Computed values

monoclinic WMoS₂Te₂ [Cm] was studied in r2SCAN+D3(BJ), where its hole effective mass (harmonic mean over directions) equals 1.338 mₑ.
Within PBEsol, a phosphorus-for-nitrogen substitution in hexagonal ZrN [P6₃/mmc] (dopant: P, 12.5%) is found to have a N(E) within ~0.4 eV of E_F of 0.279 states/eV per atom.
A neutral missing indium atom in a sheet of BiInSe₃ (periodic cell with 35 atoms) was studied in PBE (remark: doubtful: the moment doesn't fit the electron count, so bands are partly filled on this k-mesh), where its net spin magnetic moment per cell equals 2.509 Bohr magnetons and its maximum spin magnetic moment on a single atom equals 0.517 Bohr magnetons.
Within PET-MAD-S 1.6 (machine-learned potential), Hf substituting for Ta in C15 TaV2 [Fd-3m] (1 in 8) is found to have a substitutional energy of 0.6 eV.
The (010) facet of orthorhombic InGaAlSb₃ [Imm2] (8.9-Å-thick slab) was studied in PBEsol, where its electron affinity equals 4.1 eV.
Within LDA, a neutral missing tin atom in hexagonal Zr₅CuSn₃ [P6₃/mcm] (periodic cell with 36 atoms) is found to have a N(E) within ~0.4 eV of E_F of 0.900 states/eV per atom.
Within PBEsol, neutral antisite antimony on the yttrium sublattice in cubic YPtSb [F4̄3m] (periodic cell with 24 atoms) is found to have an average outward displacement of the defect's nearest neighbors of -0.022 angstrom and a largest displacement magnitude among host-lattice atoms of 0.043 angstrom.
Within PBE+D3(BJ), an antimony-for-niobium substitution in hexagonal NbWS₂Se₂ [P6̄m2] (sublattice concentration 1/4) is found to have a N(E) within ~0.4 eV of E_F of 0.238 states/eV per atom.
Within SCAN, a neutral As vacancy (next to 2 Ga and 2 In) in InGa2As3 [Cm] (30-atom cell, from the pure elements) (remark: doubtful: it includes the strain energy of another functional's geometry) is found to have a formation energy of 3.0 eV.
A niobium-for-tungsten substitution in trigonal WMo₃N₄ [P3̄m1] (sublattice concentration 1/4) was studied in RPBE (remark: doubtful: it includes the strain energy of another functional's geometry), where its substitutional energy equals -2.0 eV.
The (001) facet of Ni (5.3-Å-thick slab) was studied in LDA, where its total magnetic moment per atom equals 0.7 μB/atom.
Within PBEsol, the (110) surface of TaZrCN [P4/mmm] (4.5 Å film) is found to have a work function Φ of 2.9 eV.
A (001) film of Hg (about 8 Å thick) was studied in PBE, where its valence band maximum below the vacuum level equals 5.4 eV.
Within optB88-vdW, orthorhombic Au₂In₂SnSb [Amm2] (remark: doubtful: it includes the strain energy of another functional's geometry) is found to have an E_f of 0.0 eV atom⁻¹.
The (110) facet of cubic BAs [F4̄3m] (20.4-Å-thick slab) was studied in PBE, where its surface energy per unit area equals 1.5 J/m².
Within r2SCAN, the (110) surface of NiAgCu2 [P4mm] (7.6 Å film) is found to have a nearest-neighbor distance averaged over all atoms of 2.443 angstrom, a geometric slab thickness excluding atomic radii of 6.120 angstrom and a min. internuclear distance of 2.344 angstrom.
Within PBEsol, the (112̄0) facet of β-NaS [P6₃/mmc] (11.1-Å-thick slab) is found to have a valence band maximum below the vacuum level of 4.1 eV.
P substituting for S (next to 3 Ge) in SnGeS4 [P-3m1] (1 in 16) was studied in PET-OMat-S (machine-learned potential) (remark: doubtful: it includes the strain energy of another functional's geometry), where its substitutional energy equals 1.6 eV.
monoclinic HfTi₅N₆ [P2/m] was studied in LDA, where its N(E) within ~0.4 eV of E_F equals 0.397 states/eV per atom.
Within PBE, a (11-20) film of CoCu (about 7 Å thick, with Al for the outermost Co) is found to have a work function Φ of 4.3 eV.
Experimentally, the (0001) surface of Co (P63/mmc) has a work function of 5.2 eV (single crystal, (0001) face, angle-resolved photoemission). Within LDA, the (0001) facet of α-Co (14.1-Å-thick slab) is found to have a work function Φ of 5.0 eV.
Experimentally, KO4Br (Pnma) has a formation enthalpy of -287 kJ/mol (298 K). Within PBEsol, tetragonal KO₄Br [I4₁/a] (remark: doubtful) is found to have an E_f of -0.4 eV atom⁻¹.
In the lab, PdSn4 (Ccce) shows a volume of 23.55 Å³/atom (diffraction). Within r2SCAN, orthorhombic PdSn₄ [Ccce] is found to have a V/N of 24 Å^3/atom.
The (010) facet of orthorhombic Na₂MnCl₄ [Pbam] (5.9-Å-thick slab) was studied in BLYP, where its maximum spin magnetic moment on a single atom equals 4.473 Bohr magnetons.